Computed values

## Mg2NiCd2Zn [F222], uniaxial strain ε = +2% along [100]
DFT (r2SCAN) results
volume: 17.9 Å^3/atom

## Nb2TiMoS8 [Cm]
DFT (PBEsol) results
mean distance d_avg of the 6 nearest atoms from the Mo site: 2.407 Å

## BST50 [P4/mmm]
PBE0 results
computed E_g: 3.97 eV
experimental value: Ba0.5Sr0.5TiO3 (alloy, Pm-3m): optical gap = 3.05 eV (film, spin-coated at 5500 rpm on Si(100), annealed 850 C, reflectance Tauc plot)

## BaSrZr2O6 [Amm2], +1% uniaxial strain along [001]
DFT-LDA results
CBM effective mass: 0.51 m_0

## tetragonal BiOBr [P4/nmm], +1.5% uniaxial strain along [100]
r2SCAN+D4 results
strain-induced change in total energy: 1.332 meV atom⁻¹
uniaxial stress (+ tensile, − compressive): 1.364 GPa

## MgZnHfSnO6 [R3], uniaxial strain ε = +2.4% along [0001]
DFT (r2SCAN) results
strain-induced change in total energy: 4.190 meV atom⁻¹
uniaxial stress (+ tensile, − compressive): 5.232 GPa

## Ag3Cl2Br [P-6m2], with the lattice vectors of Na3Cl2Br
hybrid DFT (HSE06) results
computed E_g: 2.08 eV

## La2PtAuAl6 [Cm]
DFT (PBE) results
remark: doubtful
electronic density of states near the Fermi level (within about 0.2 eV): 0.376 states/eV per atom

## indium vanadate [I4_1/a]
DFT (PBEsol) results
CBM effective mass: 1.11 m_0

## MgCdSn2O6 [R3], uniaxial strain ε = +1% along [1-100]
DFT (PBEsol) results
computed min. direct gap: 1.767 eV

## KPbCO3F [P-6m2]
GLLB-SC results
reciprocal of the direction-averaged inverse hole effective mass: 0.800 m_0

## Ni4GeSi3 [R3], (10-10) plane strained biaxially by -0.75%
DFT (PBE) results
unit cell dimension c: 7.955 Å
D_calc: 6.832 g cm⁻³
mean nearest-neighbour distance: 2.381 Å
d_min(Ni–first shell): 2.357 Å
distance from Ni to its farthest first-shell neighbor: 2.899 Å
strain along the (10-10) plane normal: 0.835 %

## PdAuSn6Bi2 [P2], (100) plane strained biaxially by +2.4%
DFT (PBEsol) results
strain-induced change in total energy: 6.842 meV atom⁻¹
mean in-plane stress σ_∥ (positive = tensile): 1.818 GPa

## rock-salt NaF [Fm-3m]
DFT (r2SCAN) results
volume: 12.0 Å^3/atom
experimental value: volume = 12.49 Å³/atom (341 K, diffraction)

## RuCoAl2 [P4/mmm], shear strain of +2.25% between the [110] and [001] directions
DFT (PBEsol) results
electronic density of states near the Fermi level (within about 0.2 eV): 0.587 states/eV per atom
average Fermi velocity: 3.829 10⁵ m/s
strain-induced change in total energy: 2.566 meV atom⁻¹
shear component of the stress tensor: 2.987 GPa

## SnN [Fm-3m]
DFT (r2SCAN) results
electronic density of states near the Fermi level (within about 0.2 eV): 0.420 states/eV per atom
average Fermi velocity: 8.404 10⁵ m/s
G_H: 53.57 GPa
Hill Young's modulus E_H: 143.4 GPa
elastic stiffness coefficient c11: 206.4 GPa
elastic stiffness coefficient c12: 119.2 GPa